tetragonal zinc aluminum selenide (ZnAl2Se4) (I-42m, No. 121), (101) surface plane, 4.9 Å thick film / hybrid DFT (HSE06) / theoretical band gap: 2.12 eV [experiment: bulk ZnAl2Se4 (I-4): band gap 3.52 eV (13 K, optical energy gap)]
hexagonal RuNbZrC (11-20) surface (P-6m2, No. 187), 6.2 Å thick film / hybrid DFT (HSE06) / theoretical band gap: 0.00 eV
trigonal SrBa2S3 (10-10) surface (P-3m1, No. 164), 7.6 Å thick film / SCAN / theoretical band gap: 2.59 eV
FePtNi2 (I-4m2), (100) surface, 7.3 Å film / DFT-PBEsol / theoretical band gap: 0.00 eV
Y4ZnAl3 (P4/mmm), (110) surface, 10.0 Å film / DFT-PBEsol / theoretical band gap: 0.00 eV
trigonal Bi2PtPd (P-3m1, No. 164) / DFT (r2SCAN) / theoretical band gap: 0.00 eV
orthorhombic Ag2GeS2Te (Imm2, No. 44) / HISS / theoretical band gap: 1.39 eV
Mg2Rh3Ge2 (R-3m), (10-11) surface, 3.6 Å film / WC / theoretical band gap: 0.00 eV